DFT results

[HSE] delafossite CuTaN2: computed Eg^dir = 1.75 eV, computed band gap with SOC = 1.45 eV [expt.: optical gap = 1.5 eV (powder, diffuse reflectance)]
[r²SCAN] BeO (#87): computed Eg^dir = 7.23 eV [expt.: BeO (bromellite, P63mc): band gap = 10.2 eV]
[HSE] Ba2LaBiO6 (#12): computed Eg^dir = 3.89 eV, D_calc = 7.07 g/cm³, energy relative to competing phases = -55 meV/atom [expt.: band gap = 1.6 eV (optical absorption)]
[HSE] KMgAs (#129): computed Eg^dir = 1.98 eV
[HSE] Sr2OsH6 (#225): computed Eg^dir = 3.76 eV
[HSE] HgAl2O4 (#227): computed Eg^dir = 2.95 eV, computed band gap with SOC = 2.86 eV, D_calc = 7.03 g/cm³, energy relative to competing phases = 92 meV/atom
[r²SCAN] BaZnSi2O6 (Pmmm): computed Eg^dir = 3.86 eV
[HSE] BaPbSi2O6 (Fm-3m): computed Eg^dir = 3.79 eV, D_calc = 7.90 g/cm³, energy relative to competing phases = 512 meV/atom
[r²SCAN] half-Heusler NbIrSn: computed Eg^dir = 1.36 eV
[r²SCAN] Li2Ge2O5 (#31): computed Eg^dir = 3.52 eV
[r²SCANh] K2HfAs2O6 (#166): computed Eg^dir = 5.05 eV, computed band gap with SOC = 4.63 eV, D_calc = 4.89 g/cm³
[HSE] ZrTiS4 (#10): computed Eg^dir = 1.29 eV
[HSE] ScGa2N3 (Cmc21): computed Eg^dir = 4.27 eV, D_calc = 5.10 g/cm³, energy relative to competing phases = 129 meV/atom
[HSE] Ca3MgSi2 (Pmn21): computed Eg^dir = 0.61 eV
[HSE] CaMgZr2N4 (I-4m2): computed Eg^dir = 1.21 eV
[HSE] RbClO3 (R3m): computed Eg^dir = 6.88 eV
[HSE] Na2InAlS4 (#82): computed Eg^dir = 3.78 eV
[HSE] CuPt-type InGaAs2: computed Eg^dir = 0.41 eV, D_calc = 5.40 g/cm³, energy relative to competing phases = 31 meV/atom [expt.: Ga0.5In0.5As (alloy, F-43m): band gap = 0.81 eV]
[HSE] PbClF (#62): computed Eg^dir = 5.16 eV, D_calc = 6.71 g/cm³, energy relative to competing phases = 6 meV/atom [expt.: PbClF (P4/nmm): optical gap = 4.59 eV (single crystal, transmission edge); PbClF (tetragonal, P4/nmm): density = 7.05 g/cm³ (298 K)]
[HSE] DySCl (#59) (remark: 4f levels left out): computed Eg^dir = 3.79 eV
[r²SCAN+U] NiMnO2 (#59): computed Eg^dir = 2.64 eV
[HSE] Zn2GaTe3I (#8): computed Eg^dir = 1.83 eV
[r²SCAN] FeCr2Se4 (#12): computed Eg^dir = 0.59 eV
[HSE] RbSrCl3 (#148): computed Eg^dir = 6.64 eV
[HSE] CsBeBr3 (#71): computed Eg^dir = 6.18 eV
[HSE] ScAlO3 (#12): computed Eg^dir = 6.37 eV
[HSE] cubic BaZrO3: computed Eg^dir = 4.97 eV [expt.: smallest direct gap = 4.86 eV (cubic perovskite, UV-visible transmittance)]
[HSE] Na11Si6As5Te22 (#5): computed Eg^dir = 1.81 eV
[HSE] SiOS (#36): computed Eg^dir = 5.75 eV
[HSE] Y2MgTe4 (#10): computed Eg^dir = 1.20 eV
[HSE] PbS (#63): computed Eg^dir = 1.63 eV [expt.: PbS (rocksalt, Fm-3m): smallest direct gap = 0.41 eV (300 K, direct)]
[HSE] LiMg2SbTe (#156): computed Eg^dir = 2.42 eV